r2SCAN+rVV10 gives BaRuF6 in R-3 a largest atomic moment of 1.19 μB, a magnetisation of 0.21 T and a lead of parallel spins over the best other order of 1 meV per magnetic atom. DFT (PBEsol) gives Li2(IO3)2(O2) in P1 (remark: the magnetic order is undecided) a largest atomic moment of 0.53 μB, a magnetisation of 0.13 T and a lead of parallel spins over the best other order of 0.0 meV per magnetic atom. r2SCAN meta-GGA gives Rb2MnSe4 in I-42d a largest atomic moment of 4.19 μB, a magnetisation of 0.00 T and a lead of parallel spins over the best other order of -39 meV per magnetic atom. r2SCAN+U gives Cs3NiO2(O2)2 in P-1 a largest atomic moment of 0.81 μB, a magnetisation of 0.15 T and a lead of parallel spins over the best other order of 7.6 meV per magnetic atom. r2SCAN meta-GGA gives NaCa2CmTe4 in I4/mmm a largest atomic moment of 6.84 μB, a magnetisation of 0.00 T and a lead of parallel spins over the best other order of -3 meV per magnetic atom. r2SCAN meta-GGA gives Sr2CrMn2As2O2 in I4/mmm a largest atomic moment of 3.86 μB, a magnetisation of 0.00 T and a lead of parallel spins over the best other order of -366 meV per magnetic atom. r2SCAN meta-GGA gives MgV7O8 in C2/m a largest atomic moment of 2.08 μB, a magnetisation of 0.00 T and a lead of parallel spins over the best other order of -409 meV per magnetic atom. DFT (PBE) predicts that PrFe4B4 in P42/n (remark: 4f moments left out) has a largest atomic moment of 0.17 μB, a magnetisation of 0.08 T, a size of the spin polarisation at Fermi level of 56 % and a lead of parallel spins over the best other order of 1 meV per magnetic atom. r2SCAN+U+rVV10 gives MnSbF8 in C2/m a largest atomic moment of 3.17 μB, a magnetisation of 0.00 T and a lead of parallel spins over the best other order of -1 meV per magnetic atom. In experiments on CrSBr (Pmmn), the ordered moment is 3.09 μB (orthorhombic FeOCl-type, for Cr, 1.8 K, neutron powder diffraction) and the saturation moment per atom is 0.9167 μB (orthorhombic layered van der Waals, single crystal, in a saturating field, magnetization). DFT (PBE) gives chromium sulfide bromide (CrSBr) in Pmmn a largest atomic moment of 2.71 μB, a magnetisation of 0.45 T and a lead of parallel spins over the best other order of 0.0 meV per magnetic atom. r2SCAN meta-GGA predicts that Fe2Co4SiAs in P4/mmm has a largest atomic moment of 3.17 μB, a magnetisation of 1.63 T, a size of the spin polarisation at Fermi level of 18 % and a lead of parallel spins over the best other order of 191 meV per magnetic atom. Measurements on CaMn2O4 (orthorhombic, Pbcm) find an ordered moment of 3.6 μB (for Mn, 4.2 K). r2SCAN+U predicts that tetragonal spinel CaMn2O4 has a largest atomic moment of 3.34 μB, a magnetisation of 0.00 T and a lead of parallel spins over the best other order of -39.6 meV per magnetic atom. r2SCAN meta-GGA gives Mn2VF6 in C2/m a largest atomic moment of 4.23 μB, a magnetisation of 0.20 T and a lead of parallel spins over the best other order of -22 meV per magnetic atom. DFT (PBE) gives L21 Ni2FeSn a largest atomic moment of 2.88 μB, a magnetisation of 0.71 T, a size of the spin polarisation at Fermi level of 32 % and a lead of parallel spins over the best other order of 50 meV per magnetic atom. r2SCAN meta-GGA gives CeCo2Al9 in P6/mmm a largest atomic moment of 1.24 μB, a magnetisation of 0.08 T, a size of the spin polarisation at Fermi level of 73 % and a lead of parallel spins over the best other order of 2 meV per magnetic atom. DFT (PBE) predicts that FeHf(BO3)2 in R-3 has a largest atomic moment of 3.40 μB, a magnetisation of 0.00 T and a lead of parallel spins over the best other order of -2 meV per magnetic atom. r2SCAN+U+rVV10 predicts that MoN2Cl4 in I4/m has a largest atomic moment of 1.06 μB, a magnetisation of 0.00 T and a lead of parallel spins over the best other order of -9 meV per magnetic atom. r2SCAN meta-GGA predicts that UAu2Al2 in P4/nmm has a largest atomic moment of 2.66 μB and a size of the spin polarisation at Fermi level of 0.0 %. r2SCAN meta-GGA gives tetragonal spinel lithium manganese oxide a largest atomic moment of 2.83 μB, a magnetisation of 0.00 T, a size of the spin polarisation at Fermi level of 0.0 % and a lead of parallel spins over the best other order of -42 meV per magnetic atom. HSE06 hybrid DFT gives Na5CoO4F2 in P-1 a largest atomic moment of 3.00 μB, a magnetisation of 0.00 T and a lead of parallel spins over the best other order of -25 meV per magnetic atom. Experiment gives UO2 (Fm-3m) an ordered moment of 1.74 μB (for U). r2SCAN+U predicts that UO2 in Fm-3m has a largest atomic moment of 1.70 μB, a magnetisation of 0.00 T and a lead of parallel spins over the best other order of -8 meV per magnetic atom. Measurements on Cr2WO6 (tetragonal, P42/mnm) find an ordered moment of 2.1 μB (for Cr, neutron diffraction). DFT (PBE) predicts that Cr2WO6 in P-31c has a largest atomic moment of 2.31 μB, a magnetisation of 0.00 T and a lead of parallel spins over the best other order of -12 meV per magnetic atom. r2SCAN meta-GGA gives CuPtF6 in I4/m a largest atomic moment of 0.78 μB, a magnetisation of 0.10 T and a lead of parallel spins over the best other order of 1 meV per magnetic atom. r2SCAN+U gives Mn5O4F2 in C2 a largest atomic moment of 4.07 μB, a magnetisation of 0.00 T and a lead of parallel spins over the best other order of -117 meV per magnetic atom. r2SCAN meta-GGA predicts that Ag2Fe2SeS3 in P2_1 has a largest atomic moment of 3.39 μB, a magnetisation of 0.00 T and a lead of parallel spins over the best other order of -490 meV per magnetic atom. r2SCAN meta-GGA gives LiV4O5 in I4/m a largest atomic moment of 1.92 μB, a magnetisation of 0.00 T, a size of the spin polarisation at Fermi level of 0.0 % and a lead of parallel spins over the best other order of -310 meV per magnetic atom. r2SCAN meta-GGA gives Mn3Ge2Sb in P-6m2 a largest atomic moment of 3.04 μB, a magnetisation of 0.00 T, a size of the spin polarisation at Fermi level of 0.0 % and a lead of parallel spins over the best other order of -20 meV per magnetic atom. r2SCAN meta-GGA gives ThMn12-type YCo12 a largest atomic moment of 1.97 μB, a magnetisation of 1.55 T, a size of the spin polarisation at Fermi level of 63 % and a lead of parallel spins over the best other order of 139 meV per magnetic atom. r2SCAN meta-GGA predicts that Y2ScTl3 in P-3m1 has a largest atomic moment of 0.38 μB, a magnetisation of 0.00 T, a size of the spin polarisation at Fermi level of 0.0 % and a lead of parallel spins over the best other order of -8 meV per magnetic atom. r2SCAN+U gives CoRhF6 in P-1 a largest atomic moment of 2.71 μB, a magnetisation of 0.48 T and a lead of parallel spins over the best other order of 2.6 meV per magnetic atom. r2SCAN meta-GGA predicts that Mg2MnRh5B2 in P4/mbm has a largest atomic moment of 3.84 μB, a magnetisation of 0.00 T, a size of the spin polarisation at Fermi level of 0.0 % and a lead of parallel spins over the best other order of -80 meV per magnetic atom. r2SCAN meta-GGA gives K6Na3Rh2O9 in P-1 a largest atomic moment of 1.32 μB, a magnetisation of 0.00 T and a lead of parallel spins over the best other order of -21 meV per magnetic atom.